First-principles data

[PET-OMat-S (machine-learned potential)] manganese(II) sulfide (No. 166): largest normal-mode wavenumber at the simulation cell's Brillouin-zone center = 283.0 1/cm
[PW91] Mo1 Te4 W1, 2D slab, +1.6% biaxial strain in its plane: effective mass of electrons = 0.39 mₑ
[r2SCAN+rVV10] Ba1 Hf2 O6 Pb1 (No. 123) (remark: doubtful): directionally averaged hole effective mass (harmonic mean) = 1.589 mₑ
[DFT (PBE)] Ge3 N8 Si3 (No. 44), +2.25% biaxial strain in the (100) plane, other dimensions held: theoretical energy gap = 2.0 eV
[PET-MAD-S 1.6 (machine-learned potential)] MoSe2, sheet, +1% uniaxial strain along a shortest lattice vector, other dimensions held: lowest q = 0 optical phonon frequency ν_opt (minus sign if imaginary) = 154.1 1/cm
[DFT (PBE)] cubic strontium stannate (remark: without LO-TO splitting): maximum zone-center phonon frequency (no LO-TO splitting) = 655 1/cm
[DFT (PBE)] InGaN2 (P3m1), -4.5% uniaxial strain along [1-100]: average strain perpendicular to the loading direction = 1.249 %
[MACE-MPA-0 (machine-learned potential)] Ge1 Sb2 Se4 (No. 119), at 1 GPa: atomic volume = 26 Å³/atom
[PET-OMAD-S (machine-learned potential)] zinc-blende ZnTe, -0.8% uniaxial strain along [001]: energy difference ΔE with respect to the unstrained lattice = 0.189 meV/atom, longitudinal stress in uniaxial tension (+) or compression (−) = -0.292 GPa
[hybrid DFT (HSE06)] Ge1 Si3 (No. 115), -4.5% biaxial strain in the (001) plane: theoretical smallest direct gap = 1.440 eV
[DFT (PBEsol)] Hf3 O8 Ti1 (No. 71), -3% uniaxial strain along [100]: directionally averaged hole effective mass (harmonic mean) = 2.293 mₑ, longitudinal stress in uniaxial tension (+) or compression (−) = -12.49 GPa
[DFT (PBEsol)] Mg1 Pd1 Te4 (No. 14), -0.5% biaxial strain in the (010) plane: length of lattice vector a = 6.684 Å, unit-cell edge length b = 6.858 Å, lattice constant c = 6.865 Å, ρ = 6.766 g/cm^3, mean NN distance = 2.730 Å, minimum first-shell coordination distance d_min of Te = 2.662 Å
[DFT (PBEsol)] α-germanium monotelluride (No. 160), -1.6% biaxial strain in the (11-20) plane: lowest q = 0 optical phonon frequency ν_opt (minus sign if imaginary) = 62.01 1/cm
[PET-OMat-S (machine-learned potential)] Co2 Fe3 Ni1 (No. 123), -3.6% biaxial strain in the (001) plane: atomic volume = 11 Å³/atom
[HSE06@PBE] Ga5AlP6 (P3m1): theoretical energy gap = 2.1 eV
[MACE-MPA-0+D3(BJ) (machine-learned potential)] fergusonite YNbO4 (C2/c), -0.8% uniaxial strain along [100]: atomic volume = 13 Å³/atom; vs expt.: unstrained YNbO4 (C2/c): volume = 12.22 Å³/atom (diffraction)
[SevenNet-l3i5 (machine-learned potential)] Cd3 Ni4 Si3 (No. 6), +0.8% biaxial strain in the (100) plane: energy difference ΔE with respect to the unstrained lattice = 1.057 meV/atom, average in-plane normal stress (+ tensile, − compressive) = 1.395 GPa
[DFT (PBEsol)] Al1 N2 Sc1 (No. 123) (remark: without LO-TO splitting): maximum zone-center phonon frequency (no LO-TO splitting) = 631 1/cm
[DFT (PBE)] Pb4S2SeTe (Cmmm), +2% uniaxial strain along [010]: energy difference ΔE with respect to the unstrained lattice = 3.979 meV/atom, longitudinal stress in uniaxial tension (+) or compression (−) = 2.014 GPa
[DFT (PBEsol)] Ga2 In4 Lu1 Y1 (No. 25): DOS within ~0.2 eV of EF = 0.400 states/eV per atom
[DFT (PBE)] Hf1 O6 Ti2 (No. 21), at 4 GPa: atomic volume = 20 Å³/atom
[DFT (PBEsol)] HfZrGe2O8 (Cm) (remark: without LO-TO splitting): maximum zone-center phonon frequency (no LO-TO splitting) = 874 1/cm
[HSE06@PBE] Ge1 N8 Si5 (No. 6), -3% biaxial strain in the (001) plane: theoretical energy gap = 5.6 eV
[DFT-LDA] Cr1 Mo1 Se6 (No. 6), at 4.5 GPa: DOS within ~0.2 eV of EF = 0.375 states/eV per atom
[DFT (PBE)] La1 O7 Sc1 Si2 (No. 5), at 12 GPa: effective mass of electrons = 2.37 mₑ
[DFT (PBEsol)] HfO2 (P42/nmc), -3.6% biaxial strain in the (100) plane, other dimensions held: theoretical smallest direct gap = 4.507 eV; vs expt.: unstrained HfO2 (monoclinic, P21/c): smallest direct gap = 5.61 eV (powder, 300 K, diffuse reflectance)
[PET-OMAD-S (machine-learned potential)] tantala (No. 59), +0.5% biaxial strain in the (001) plane (remark: doubtful): energy difference ΔE with respect to the unstrained lattice = 1.203 meV/atom, average in-plane normal stress (+ tensile, − compressive) = 2.761 GPa
[GFN1-xTB (tight binding)] In7BP6As2 (Pm): atomic volume = 25 Å³/atom
[PBE+D3] Cd2SeTe (P3m1) (remark: without LO-TO splitting): maximum zone-center phonon frequency (no LO-TO splitting) = 176 1/cm
[DFT (r2SCAN)] Na1 Pb1 Si1 (No. 194) (remark: doubtful): DOS within ~0.2 eV of EF = 0.400 states/eV per atom
[DFT (PBE)] Na4PNF2 (P3m1): ρ = 2.140 g/cm^3, mean NN distance = 2.219 Å, length of lattice vector a = 3.803 Å, lattice constant c = 10.84 Å, mean bond length between the F site and its 6 nearest neighbours = 2.569 Å
[DFT (PBE)] O4 Ta1 V1 (No. 65), on the lattice of CrTaO4: longitudinal sound speed in the polycrystalline material = 6.793 km/s, transverse wave speed cT in a polycrystalline solid = 3.433 km/s, Debye temperature from elastic constants = 513.8 K